We ran vdW-DF2 on beta-FeB and found that its shear modulus (isotropic average) is 121 GPa, its effective isotropic Young modulus Y is 313 GPa, its isotropic Poisson ratio ν is 0.289, its elastic stiffness c11 is 333 GPa, its elastic stiffness c12 is 191 GPa and its elastic stiffness c13 is 169 GPa. In the lab, it shows a Young's modulus of 343 GPa (298 K) and a Poisson's ratio of 0.15. When Ir is calculated with vdW-DF-cx, the shear modulus (isotropic average) is 239 GPa, the effective isotropic Young modulus Y is 593 GPa, the isotropic Poisson ratio ν is 0.242, the elastic stiffness c11 is 634 GPa, the elastic stiffness c12 is 257 GPa and the elastic stiffness c13 is 257 GPa. As measured, Ir (Fm-3m) has a shear modulus of 209.9 GPa, a Young's modulus of 538 GPa (fcc, 298 K), a Poisson's ratio of 0.26, a C11 of 580 GPa (fcc, 298 K) and a C12 of 242 GPa (single crystal, 300 K). When ZnAl2O4 spinel in Fd-3m is calculated with LDA, the shear modulus (isotropic average) is 111 GPa, the effective isotropic Young modulus Y is 284 GPa, the isotropic Poisson ratio ν is 0.283, the elastic stiffness c11 is 314 GPa, the elastic stiffness c12 is 170 GPa and the elastic stiffness c13 is 170 GPa. Measurements on it find a shear modulus of 95.1 GPa (gahnite, Voigt-Reuss-Hill average, Brillouin scattering), a Young's modulus of 230 GPa (ceramic), a C11 of 295 GPa (spinel, single crystal, 298 K, Brillouin scattering) and a C12 of 163 GPa (spinel, single crystal, 298 K, Brillouin scattering). We ran BLYP on sursassite (Mn₂Al₃Si₃O₁₁(OH)₃) and found that its shear modulus (isotropic average) is 66.8 GPa, its effective isotropic Young modulus Y is 168 GPa, its isotropic Poisson ratio ν is 0.258, its elastic stiffness c11 is 184 GPa, its elastic stiffness c12 is 74.1 GPa and its elastic stiffness c13 is 71.5 GPa. When α-B₆O is calculated with rVV10, the shear modulus (isotropic average) is 209 GPa, the effective isotropic Young modulus Y is 480 GPa, the isotropic Poisson ratio ν is 0.147, the elastic stiffness c11 is 584 GPa, the elastic stiffness c12 is 117 GPa and the elastic stiffness c13 is 50.1 GPa. Measurements on B6O (R-3m) find a shear modulus of 204 GPa (isotropic average) and a Young's modulus of 470 GPa (ceramic, 298 K, with <1% boron, extrapolated to zero porosity). We ran PBE+D3 on Ti2AlN in P63/mmc and found that its shear modulus (isotropic average) is 129 GPa, its effective isotropic Young modulus Y is 309 GPa, its isotropic Poisson ratio ν is 0.195, its elastic stiffness c11 is 335 GPa, its elastic stiffness c12 is 74.1 GPa and its elastic stiffness c13 is 97.6 GPa. When it is measured, the shear modulus is 112 GPa (ultrasonic pulse echo), the Young's modulus is 285 GPa (211 MAX phase) and the Poisson's ratio is 0.18 (MAX phase, hexagonal). We ran r²SCAN on cubic BaSnO₃ and found that its shear modulus (isotropic average) is 103 GPa, its effective isotropic Young modulus Y is 253 GPa, its isotropic Poisson ratio ν is 0.234, its elastic stiffness c11 is 292 GPa, its elastic stiffness c12 is 91.5 GPa and its elastic stiffness c13 is 91.5 GPa. Experiment gives it a shear modulus of 99.9 GPa (polycrystal, 95% dense, ultrasonic pulse-echo), a Young's modulus of 244 GPa (cubic, ceramic) and a Poisson's ratio of 0.221 (polycrystal, 95% dense, ultrasonic pulse-echo). We ran LAK on KAl3(SO4)2(OH)6 in R-3m and found that its shear modulus (isotropic average) is 55.6 GPa, its effective isotropic Young modulus Y is 133 GPa, its isotropic Poisson ratio ν is 0.192, its elastic stiffness c11 is 200 GPa, its elastic stiffness c12 is 54.2 GPa and its elastic stiffness c13 is 31.9 GPa. We ran PBEsol on half-Heusler HfNiSn in F-43m and found that its shear modulus (isotropic average) is 84.4 GPa, its effective isotropic Young modulus Y is 211 GPa, its isotropic Poisson ratio ν is 0.249, its elastic stiffness c11 is 264 GPa, its elastic stiffness c12 is 78.1 GPa and its elastic stiffness c13 is 78.1 GPa. Measurements on it find a shear modulus of 65.9 GPa (half-Heusler, isotropic polycrystal, printed as c44, RUS), a Young's modulus of 161.1 GPa (half-Heusler, polycrystal, RUS) and a Poisson's ratio of 0.223 (half-Heusler, polycrystal, hot-pressed). We ran HSE06+D3 on rock salt EuS and found that its shear modulus (isotropic average) is 40.6 GPa, its effective isotropic Young modulus Y is 98.1 GPa, its isotropic Poisson ratio ν is 0.209, its elastic stiffness c11 is 148 GPa, its elastic stiffness c12 is 10.1 GPa and its elastic stiffness c13 is 10.1 GPa. In the lab, it shows a C11 of 131 GPa (cubic, 77 K) and a C12 of 11 GPa (cubic, 77 K). When rock salt RbF is calculated with HSE06, the shear modulus (isotropic average) is 13.9 GPa, the effective isotropic Young modulus Y is 35.5 GPa, the isotropic Poisson ratio ν is 0.279, the elastic stiffness c11 is 53.5 GPa, the elastic stiffness c12 is 13.4 GPa and the elastic stiffness c13 is 13.4 GPa. When it is measured, the shear modulus is 12.84 GPa (NaCl structure, polycrystal, 298 K, Voigt-Reuss-Hill average of single-crystal constants, from single-crystal elastic constants), the Young's modulus is 33.35 GPa (NaCl structure, polycrystal, 298 K, Voigt-Reuss-Hill average of single-crystal constants, from single-crystal elastic constants), the Poisson's ratio is 0.303 (rock salt, single crystal, 300 K, Hill average from single-crystal constants, ultrasonic pulse), the C11 is 57 GPa (rock salt, single crystal) and the C12 is 12.5 GPa (rock salt, single crystal). When Mg₃Al₂Si₃O₁₂ garnet is calculated with BLYP, the shear modulus (isotropic average) is 71.4 GPa, the effective isotropic Young modulus Y is 183 GPa, the isotropic Poisson ratio ν is 0.286, the elastic stiffness c11 is 244 GPa, the elastic stiffness c12 is 91.7 GPa and the elastic stiffness c13 is 91.7 GPa. As measured, Mg3Al2Si3O12 (Ia-3d) has a shear modulus of 90 GPa (garnet), a Poisson's ratio of 0.274 (295 K, Voigt-Reuss-Hill average of measured elastic constants), a C11 of 296.2 GPa (pyrope, garnet, single crystal, 298 K) and a C12 of 111.1 GPa (single crystal, Brillouin spectroscopy).